Simulation summary

With PBEsol, we obtain for MgCdZn$_{2}$O$_{4}$ (space group Pm, No. 6) a volume of 12.9 Å³/atom.
With PBE0@PBE, we obtain for a 2D slab of ordered GaTe$_{0.5}$Se$_{0.5}$ (space group R3m, No. 160) (2-layer) a calculated smallest direct gap of 2.246 eV. In experiments on GaTe0.5Se0.5 (alloy, monoclinic, C2/m), the band gap is 1.8 eV (nanostructure, photoluminescence).
With rev-vdW-DF2, we obtain for a 2D slab of ScGeSbTe$_{4}$ (space group R3m, No. 160) (1L) (remark: doubtful) an electron affinity of 4.62 eV.
With MS2, we obtain for Lu2Si2O7 (space group C2/m) (remark: doubtful: it includes the strain energy of another functional's geometry) a formation energy of -3.43 eV/atom.
Calculations on ordered SrSe$_{0.75}$S$_{0.25}$ (space group Pm$\bar{3}$m, No. 221) with PBEsol yield a hole mass (harmonic mean over directions) of 0.415 m_e, a shear modulus (Hill average) of 30.45 GPa, a Young's modulus (Hill average) of 75.16 GPa, a highest zone-centre vibration of the computed cell of 165.1 cm⁻¹, an energy of mixing from SrSe and SrS in the Fm-3m structure of 10.31 meV/atom and a Poisson's ratio (Hill average) of 0.234.
Calculations on a 2D slab of SnGeSb$_{4}$Te$_{8}$ (space group C2/m, No. 12) (2-layer) with HSEsol yield an ionization energy of 4.82 eV.
Calculations on the (111) surface of Cu2O (space group Pn-3m) (5.0 Å film) with PBE+U yield an electron affinity of 4.39 eV. As measured, Cu2O (cuprite, Pn-3m) has an electron affinity of 3.2 eV.
With PBE, we obtain for the (110) surface of niobium diarsenide (space group I4/mmm, No. 139) (12.0 Å thick film) (remark: doubtful: it includes the strain energy of another functional's geometry) a surface energy of 0.69 J/m2.
With PET-MAD-S 1.6 (machine-learned potential), we obtain for a Mg-for-Bi substitution in CsBi$_{2}$ (space group Fd$\bar{3}$m, No. 227) (on 1 of 16 sublattice sites) a substitution energy of 0.03 eV.
Calculations on a 2D slab of Sn$_{2}$ZrPtS$_{4}$Se$_{4}$ with LDA yield an electron affinity of 5.54 eV.
Calculations on the (101) surface of LaRu$_{2}$P$_{2}$ (space group I4/mmm, No. 139) (11.4 Å thick film) with PW91 (remark: doubtful: it includes the strain energy of another functional's geometry) yield a surface energy of 1.49 J/m2.
With PBEsol, we obtain for the (100) surface of Al5PAs4 (space group I-4) (13.4 Å film) a mean distance to the nearest neighbour of 2.420 Å, a distance between the film's outermost nuclei of 12.64 Å and a shortest distance between two atoms of 2.375 Å.
With PBE, we obtain for a 2D slab of CdI2-type iron(II) bromide (space group P$\bar{3}$m1, No. 164) (4-layer) a net magnetic moment of 1.33 μB/atom.
Calculations on a (001)-cut slab of iron monoboride (≈7 Å thick, B → Ga substitution at the outermost B sites) with PW91 yield a work function of 4.27 eV.
With rev-vdW-DF2, we obtain for a 2D slab of PbTiTe$_{3}$ (space group R3m, No. 160) (2-layer) a cleavage energy of 0.37 J/m2.
Calculations on Ga substituting for Si (next to 2 C) in Si4C3Ge (space group Pmm2) (1 in 16) with PBEsol yield a density of states within about 0.4 eV of the Fermi level of 0.072 states/eV per atom.
With PBEsol, we obtain for a neutral P monovacancy in Y$_{2}$PF$_{3}$ (space group Cmmm, No. 65) (pure-element reservoirs, 24-atom supercell) a formation energy of 3.30 eV.
With PBEsol, we obtain for a neutral As monovacancy (next to 2 Al and 2 Ga) in ordered Ga$_{0.2}$Al$_{0.8}$As (space group Imm2, No. 44) (pure-element reservoirs, 30-atom supercell) (remark: doubtful: it includes the strain energy of another functional's geometry) a formation energy of 3.34 eV.
Calculations on Co3NiSiGe (space group Pm) with PBE yield a formation energy of -0.31 eV/atom.
Calculations on the (010) surface of m-hafnium oxide (7.8 Å thick film) with PW91 (remark: doubtful: the cell's symmetry or starting geometry may have kept it from a lower structure) yield an ionization energy of 3.87 eV.
Calculations on an Al-for-Ti substitution in MgB$_{2}$TiO$_{6}$ (space group R$\bar{3}$, No. 148) (on 1 of 4 sublattice sites) with MACE-MPA-0 (machine-learned potential) yield a substitution energy of 1.22 eV.
With revPBE+D3(BJ), we obtain for the (11$\bar{2}$0) surface of InAlO$_{3}$ (space group R3c, No. 161) (10.2 Å thick film) (remark: doubtful: it includes the strain energy of another functional's geometry) a surface energy of 1.78 J/m2.
Calculations on a neutral interstitial Cu atom in ordered Ge$_{0.25}$Si$_{0.75}$O$_{2}$ (space group C2, No. 5) (pure-element reservoirs, 24-atom supercell) with PBEsol yield a formation energy of 3.11 eV.
With PET-OMat-S (machine-learned potential), we obtain for K6MnCl8 (space group Fm-3m) a shear modulus (Hill average) of 8.80 GPa, a Young's modulus (Hill average) of 22.31 GPa, an elastic constant C11 of 32.58 GPa, an elastic constant C12 of 7.77 GPa, an elastic constant C44 of 6.97 GPa and a highest zone-centre vibration of the computed cell of 185.4 cm⁻¹.
Calculations on the (110) surface of Fe$_{2}$CoNi (space group P4/mmm, No. 123) (6.1 Å thick film) with WC yield a work function of 4.77 eV.
With rev-vdW-DF2, we obtain for PdSeS (space group Pca21) a bulk modulus of 46 GPa.
With LDA, we obtain for a (0001)-cut slab of silicon nitride (≈7 Å thick, N → P substitution at the outermost N sites) a mean distance to the nearest neighbour of 1.706 Å, a height between the outermost atoms of 8.064 Å and a distance from a replaced site to the nearest atom of the rest of the film of 2.248 Å.
With PBE, we obtain for a neutral Sb vacancy (site 2 of 2) in Ga2SbAs (space group Pmm2) (24-atom cell) a mean outward shift of the defect site's first shell of neighbours of -0.210 Å and a largest shift of a host atom of 0.716 Å.
Calculations on a neutral interstitial H atom in ordered PbGe$_{2.5}$Si$_{2.5}$ (space group P3m1, No. 156) (pure-element reservoirs, 36-atom supercell) with PET-OMat-S (machine-learned potential) yield a formation energy of 0.70 eV.
Calculations on ZrGeSi$_{2}$N$_{4}$O$_{2}$ (space group P1, No. 1) with MACE-MPA-0 (machine-learned potential) yield a formation energy of -1.42 eV/atom.
With PBEsol, we obtain for a (010) film of TiSi (about 7 Å thick, with Cu for the outermost Si) (remark: doubtful) a work function of 4.08 eV.
With HSE06@PBE, we obtain for the (11-20) surface of CdZn2S2Se (space group P3m1) (7.9 Å film) a calculated smallest direct gap of 2.830 eV.